Calculated properties

Calculations on a (11-20) slab of ordered In0.5Ga0.5As (P3m1, trigonal) (d_slab = 8.4 Å) with PBE+D3 yield a computed band gap of 1.13 eV. Measurements on bulk In0.5Ga0.5As (alloy, F-43m) find a band gap of 0.75 eV.

With PBEsol, we obtain for CdSiO3 (Cm, monoclinic) a computed band gap of 0.78 eV. In the lab, CdSiO3 (P21/c) shows a band gap of 5.1 eV (powder, 10 K, synchrotron UV-VUV luminescence excitation edge).

Calculations on a (110) slab of KCsO (F-43m, cubic) (d_slab = 9.3 Å) with PBE+D3(BJ) yield a computed band gap of 1.02 eV.

With B3LYP, we obtain for InAlSc4N6 (Cmmm, orthorhombic) a computed band gap of 1.97 eV.